- Y2Ge2Te5 in P-3m1: rVV10 (remark: without LO-TO splitting) highest phonon wavenumber at q = 0 (without LO–TO splitting) 181 cm-1
- RuCo2NiSi8 in P2/m: PBEsol cell length a 6.647 angstrom, b lattice parameter 3.801 angstrom, cell parameter along the c axis 6.649 angstrom, ρ_calc 5.286 g/cm3, mean nearest-neighbor separation 2.306 angstrom, interaxial angle β in the conventional cell 110.0 degrees
- Al3PAs2 in I-4m2: PBEsol elastic stiffness coefficient c33 114.1 GPa, elastic stiffness coefficient c44 53.82 GPa, ν_VRH 0.271, Vickers hardness predicted by an empirical model 6.288 GPa, polycrystalline longitudinal elastic wave velocity v_l 6.349 km s⁻¹, speed of sound (shear waves, polycrystal) 3.559 km s⁻¹
- beta-quartz SiO2: SevenNet-0 (machine-learned potential) bulk elastic modulus 133 GPa; vs expt.: bulk modulus = 54 GPa (high quartz, high-temperature phase)
- TiNbO4 in I-4m2, -0.8% isotropic strain within the (001) plane: PBE average volume per atom 12.5 A^3/atom
- Mn2Ta2O7 in Fd-3m, spins antiparallel between neighbouring (001) planes: HSE06 total magnetic moment per atom 0.00 μB per atom
- P4S5 in P21/m, uniaxial [001] strain of +1.5%, laterally clamped: r²SCAN+D3(BJ) E_strained − E_unstrained 0.280 meV per atom, uniaxial stress (+ tensile, − compressive) 0.360 GPa
- PtPd5Ge2Si in Pm, -1% uniaxial strain along [100]: PET-OMat-S (machine-learned potential) E_strained − E_unstrained 0.445 meV per atom, uniaxial stress (+ tensile, − compressive) -0.972 GPa
- Cu2ScAlO4 in C2/m: MACE-MPA-0+D3(BJ) (machine-learned potential) lowest ω_opt(Γ) (< 0 if imaginary) 94.29 cm-1
- Ca2CdCr3O9 in P21/m: PBE+U maximum spin magnetic moment on a single atom 2.330 Bohr magnetons
- WZ AlAs: PBEsol lowest ω_opt(Γ) (< 0 if imaginary) 67.13 cm-1, mean clamped-ion dielectric constant 9.542, direction-averaged n(0) 3.089; vs expt.: AlAs (F-43m): electronic permittivity = 8.16, refractive index = 3.2 (300 K)
- Ba2LaNbO6 in C2/m: AM05 electron effective mass 0.75 m₀
- ordered MoS1.5Se0.5, nanosheet, biaxial strain ε_∥ = -0.5%: MS2 (remark: doubtful) electron affinity (EA) 3.89 eV
- ordered CdS0.5Se0.5 in P4/nmm: PBEsol average volume per atom 21.1 A^3/atom
- MnMoP2 in P-3m1: PET-OMat-S (machine-learned potential) ΔE_f -0.56 eV per atom
- Mn2NiS2Se in P3m1, biaxially strained by +2% in the (11-20) plane, cell otherwise fixed: PBEsol (remark: doubtful) mean nearest-neighbor separation 2.436 angstrom, min. Ni–1NN distance 2.303 angstrom, longest center-to-vertex distance in the Ni coordination polyhedron 2.309 angstrom
- VSi in Cmmm: AM05 average volume per atom 12.6 A^3/atom
- ordered MoSe0.5Te1.5, nanosheet, uniaxial strain of +1% in the sheet plane, transverse to the shortest primitive vector, no Poisson relaxation: HSE06 calculated E_g (direct) 1.727 eV
- GaBN2 in P-4m2: r²SCAN+D4 average volume per atom 8.4 A^3/atom
- ordered W0.25Mo0.75S0.75Te1.25 in Pm, pressurized to 3 GPa: vdW-DF electron effective mass 0.80 m₀
- B2NP in R3m, +1% isotropic strain within the (0001) plane: PET-MAD-S 1.6 (machine-learned potential) E_strained − E_unstrained 2.667 meV per atom, ⟨σ_∥⟩ (tension positive) 4.776 GPa
- TiNbVN3 in P3m1: PW91 density of electronic states g(E) within roughly 0.2 eV on either side of the Fermi level 0.446 states/eV per atom
- PbZnTe2 in P-4m2: PBE+D3(BJ) average volume per atom 36.9 A^3/atom
- La2Au4CdGe in R-3m: PBEsol ρ_calc 11.73 g/cm3, mean nearest-neighbor separation 2.930 angstrom, cell length a 4.786 angstrom, cell parameter along the c axis 26.76 angstrom, average Cd-site bond length (8 nearest neighbors) 3.046 angstrom